First-principles data

We ran r2SCAN on GdMgPt (P$\bar{6}$2m) and found that its maximum local magnetic moment is 7.17 Bohr magnetons, its magnetisation μ$_{0M}$ is 1.36 T, its absolute spin polarisation at the Fermi level is 27 % and its ferromagnetic stabilization energy relative to the lowest competing magnetic order is 5 meV per magnetic atom. In the lab, it shows a net moment of 2.41 μB/atom.

We ran r²SCAN+U on RbLiMnO$_{3}$ (P$\bar{1}$) and found that its maximum local magnetic moment is 2.57 Bohr magnetons, its magnetisation μ$_{0M}$ is 0.00 T and its ferromagnetic stabilization energy relative to the lowest competing magnetic order is -90 meV per magnetic atom.

We ran r2SCAN on Co$_{3}$Ni$_{7}$Si$_{2}$ (P$\bar{3}$m1) and found that its maximum local magnetic moment is 1.79 Bohr magnetons, its magnetisation μ$_{0M}$ is 0.00 T, its absolute spin polarisation at the Fermi level is 0.0 % and its ferromagnetic stabilization energy relative to the lowest competing magnetic order is -3 meV per magnetic atom.

We ran r2SCAN on Ba$_{5}$PdGaPb (Fmmm) and found that its maximum local magnetic moment is 0.04 Bohr magnetons.

We ran PBE on Cs$_{3}$MnTe$_{3}$ (P6$_{3}$/m) and found that its maximum local magnetic moment is 3.68 Bohr magnetons, its magnetisation μ$_{0M}$ is 0.12 T, its absolute spin polarisation at the Fermi level is 100 % and its ferromagnetic stabilization energy relative to the lowest competing magnetic order is 1 meV per magnetic atom.

When FeOsCl$_{8}$ (C2/c) is calculated with r2SCAN, the maximum local magnetic moment is 3.95 Bohr magnetons, the magnetisation μ$_{0M}$ is 0.00 T and the ferromagnetic stabilization energy relative to the lowest competing magnetic order is -23 meV per magnetic atom.

When barium manganite (BaMnO$_{3}$) (Pm$\bar{3}$m) is calculated with r2SCAN, the maximum local magnetic moment is 2.44 Bohr magnetons, the magnetisation μ$_{0M}$ is 0.00 T and the ferromagnetic stabilization energy relative to the lowest competing magnetic order is -86 meV per magnetic atom. Experiment gives BaMnO3 (hexagonal, P63/mmc) an ordered moment of 3 μB (for Mn, 1.8 K).

When Rh$_{2}$VIn (Fm$\bar{3}$m) is calculated with PBE, the maximum local magnetic moment is 1.31 Bohr magnetons, the magnetisation μ$_{0M}$ is 0.34 T, the absolute spin polarisation at the Fermi level is 78 % and the ferromagnetic stabilization energy relative to the lowest competing magnetic order is 17.3 meV per magnetic atom.